First-principles data

orthorhombic Hf3AlN2 in Immm, No. 71 | DFT-PBEsol | density of states within about 0.2 eV of the Fermi level: 0.297 states/eV per atom
PbGe in Cm | DFT-PBEsol (remark: without LO-TO splitting) | highest zone-center phonon: 216 cm-1
tetragonal Ti2Ge in I4/mmm, No. 139 | DFT-HSE06 (remark: doubtful: it includes the strain energy of another functional's geometry) | formation energy: -0.53 eV/atom
KIrF6 in R-3m | DFT-r2SCAN (remark: doubtful) | electron effective mass: 6.19 m_e
YPt2Cu in P4/mmm, on the lattice of YPt2Pd | DFT-PBEsol | density of states within about 0.2 eV of the Fermi level: 0.196 states/eV per atom | mean Fermi velocity: 6.795 10⁵ m/s | Drude plasma energy (mean over directions): 4.016 eV | Drude plasma energy (in the basal plane): 3.884 eV | Drude plasma energy (along c): 4.268 eV | resistivity times mean free path, ρλ (mean over directions): 23.26 10⁻¹⁶ Ω m²
trigonal TlGa3Al2P6 in P3m1, No. 156 | HISS | computed smallest direct gap: 1.728 eV
InHCl in I4/mmm | DD-r2SCANH | computed smallest direct gap: 4.571 eV
MgZn2SSe2 in I-4m2, +3% biaxial strain in the (100) plane, other dimensions held | BEEF-vdW | energy relative to the unstrained cell: 15.51 meV/atom | mean in-plane stress, positive in tension: 3.364 GPa
tetragonal Mn2Bi in P4/nmm, No. 129 | DFT-r2SCAN (remark: not the ground state) | computed band gap: 0.00 eV
rhombohedral Sn3S5Se in R3, No. 146 | r2SCAN+SOC | electron effective mass: 0.42 m_e
CdSnS2 in C2/m | CHGNet 0.3.0 (machine-learned potential) (remark: without LO-TO splitting) | highest zone-center phonon: 205 cm-1
ilmenite-type ZnSnO3 | QSGW | computed band gap: 4.66 eV [observed: optical gap 3.7 eV (at an unstated temperature, by optical absorption)]
Fe3Pt6MnNi2 in C2/m | DFT-r2SCAN (remark: not the ground state) | volume: 13.8 Å³/atom
V3PtN in Pm-3m | DFT-PBEsol | density of states within about 0.2 eV of the Fermi level: 0.911 states/eV per atom | shear modulus (Hill average): 139.1 GPa | Young's modulus (Hill average): 356.6 GPa | elastic constant C11: 486.3 GPa | elastic constant C12: 166.5 GPa | elastic constant C44: 126.6 GPa
orthorhombic Li2H4O2BrI in Pmm2, No. 25, uniaxial [001] strain of +0.5% | GW (G0W0@r2SCAN) | computed smallest direct gap: 6.490 eV
rhombohedral Pt3Au2 in R-3m, No. 166, sheared by +1.5% between the [11-20] and [0001] axes | DFT-r2SCAN (remark: without LO-TO splitting) | highest zone-center phonon: 167 cm-1
rhombohedral Sn3Si5 in R3m, No. 160, lattice parameters set to Ge3Si5 values | DFT-r2SCAN | density of states within about 0.2 eV of the Fermi level: 0.198 states/eV per atom
orthorhombic Pb3Se4 in Pbam, No. 55 | LAK (remark: doubtful: it includes the strain energy of another functional's geometry) | formation energy: -0.38 eV/atom
orthorhombic Sc3Sb2Se in Immm, No. 71, uniaxial [100] strain of -3.6% | DFT-PBEsol | lowest optical phonon at the zone centre (negative if imaginary): 56.72 cm⁻¹
B2 RhZr | MACE-MPA-0 (machine-learned potential) (remark: without LO-TO splitting) | highest zone-center phonon: 123 cm-1
monoclinic Rb2SnGeSbBi in Cm, No. 8 | DFT-PBEsol | transverse speed of sound in a polycrystal: 1.603 km/s | elastic Debye temperature: 159.8 K
monoclinic Ba2InAl3 in Cm, No. 8 | HSEsol | volume: 27.5 Å³/atom
trigonal Pb2HgS2Se in P-3m1, No. 164 | DFT-HSE06 | computed band gap: 0.75 eV
orthorhombic IrWO5 in Amm2, No. 38 | DFT (LDA) (remark: without LO-TO splitting) | highest zone-center phonon: 987 cm-1